DFT results

Q: What does DFT (PBEsol) give for Zn₂CuBa [Cmcm]?
A: The ΔE_f is -0.15 eV per atom.

Task: estimate the Hartree-Fock result for C₉H₁₄F₆N₂O₄ [P2₁].
Answer: calculated E_g^dir 15.35 eV

Task: estimate the r2SCAN+D3(BJ) result for C₂N₂Te₂ [P2₁2₁2₁] (at 1 GPa).
Answer: V/N 21.9 Å³/atom

Task: estimate the r2SCAN+rVV10 result for C₁₈H₁₆S₂ [P2₁/c].
Answer: calculated bandgap energy 2.84 eV

Q: What does r2SCAN meta-GGA give for AlCuSTe [I2₁2₁2₁]?
A: The hole effective mass (harmonic mean over directions) is 0.393 m_0.

In experiments on Ag3AsO4 (P-43n), the optical gap is 1.55 eV (from a Tauc plot for direct transitions, at an unstated temperature, by diffuse reflectance, on a powder).
Task: estimate the r2SCAN meta-GGA result for Ag₃AsO₄ [R3c] (-0.5% uniaxial strain along [11-20]).
Answer: calculated bandgap energy 0.32 eV

Q: What does r2SCAN meta-GGA give for Al₆MnGe₂ [P6̄2m] (on the lattice of MnAl6Si2)?
A: The bulk modulus K is 115 GPa.

Experimentally, unstrained Si (phase not stated) has an electron mass of 0.19 m_e (lowest value of the anisotropic mass).
Task: estimate the rSCAN result for Si [C2/m] (+2.4% biaxial strain in the (010) plane).
Answer: effective mass of electrons 0.27 m_0

Task: estimate the DFT (PBEsol) result for Ge₃Sn₂SiN₈ [Pm].
Answer: V/N 13.2 Å³/atom

Task: estimate the r2SCAN meta-GGA result for CuUBa₂O₆ [Fm3̄m] (remark: doubtful: the cell is unstable against strain in DFT).
Answer: elastic stiffness constant C11 -591.2 GPa, elastic stiffness constant C12 472.9 GPa and elastic stiffness constant C44 52.62 GPa

Task: estimate the rMS-RPBEl result for Al₃InSTe₅ [Cm] (at 4.5 GPa) (remark: doubtful).
Answer: effective mass of electrons 0.24 m_0

Task: estimate the DFT (PBEsol) result for AgSeO₃ [P2₁/m] (on the lattice of AgTeO3).
Answer: elastic Debye temperature θ_D 261.7 K

Task: estimate the DFT (PBEsol) result for RuScNaH₆ [F4̄3m] (on the lattice of NaLaRuH6).
Answer: effective mass of electrons 1.01 m_0

Task: estimate the r2SCAN meta-GGA result for Ga₄Mn₃PdY₂ [P4̄m2].
Answer: ΔE_f -0.48 eV per atom

Task: estimate the rigid-ion Morse (force field) result for Sc₄Sr₃O₉ [R3] (remark: doubtful).
Answer: V/N 13.9 Å³/atom

Task: estimate the HSE06 hybrid DFT result for CO2 [P6322].
Answer: calculated E_g^dir 8.010 eV

Q: What does r2SCAN meta-GGA give for FeScSb [P6₃mc] (spins alternating (0001) planes)?
A: The mean density of states in a window of roughly ±0.4 eV centred on E_F is 0.749 states/eV per atom and the largest local spin magnetic moment μ_spin is 2.188 μ_B.

Q: What does r2SCAN meta-GGA give for AmRbO₂F₂ [R3̄m] (remark: doubtful: the cells may be in different spin or electronic states, so their differences needn't come from the stated change)?
A: The V/N is 17.4 Å³/atom.

Task: estimate the optB88-vdW result for PbGe₂Cl₆ [C2/m] (-3% uniaxial strain along [100]).
Answer: calculated bandgap energy 2.70 eV

Q: What does DFT (PBEsol) give for Cd₄SeSPo₂ [Aem2]?
A: The V/N is 31.3 Å³/atom.

Q: What does HSE06 hybrid DFT give for GaFeO₄ [P2₁/c] (remark: not the ground state)?
A: The largest local spin magnetic moment μ_spin is 2.754 μ_B.

Task: estimate the r2SCAN meta-GGA result for In3GaGe4O14 [R-3m].
Answer: hole effective mass (harmonic mean over directions) 2.324 m_0

Task: estimate the rVV10 result for Mn3FePt4 [P4/mmm] (remark: not the ground state).
Answer: bulk modulus K 167 GPa

Q: What does r2SCAN meta-GGA give for Cu₄La₄O₄SSe₃ [P4mm] (+1.6% uniaxial strain along [110])?
A: The hole effective mass (harmonic mean over directions) is 0.724 m_0, the ΔE vs. the undeformed cell is 1.871 meV atom⁻¹ and the uniaxial stress (+ tensile, − compressive) is 2.161 GPa.